First-principles data

InAs (Pa-3, No. 205)
functional: GFN1-xTB (tight binding)
volume: 24.1 Å³ per atom
experiment: InAs (F-43m): volume 27.79 Å³/atom (diffraction)

Al₂Fe₂ScO₇ (C2/c, No. 15)
functional: PBE+U
volume: 13.0 Å³ per atom

ZnMn (Pm-3m, No. 221)
functional: RPBE
remark: doubtful
volume: 14.7 Å³ per atom
experiment: volume 14.47 Å³/atom (diffraction)

Ta₃N₅ (Cmcm, No. 63)
functional: SevenNet-l3i5 (machine-learned potential)
volume: 13.0 Å³ per atom
experiment: volume 12.82 Å³/atom (diffraction)